Calculated properties

DFT-r2SCAN predicts that dolomite-type CaB2SnO6 has a V/N of 11.0 Å³/atom. Experimentally, it has a volume of 10.96 Å³/atom (diffraction).